Benchmark for CdC4O4·2H2O (P21/c)

Volume: calculated: r2SCAN+rVV10 9.77 Å³/atom | experiment: 10.07 Å³/atom (291 K, diffraction)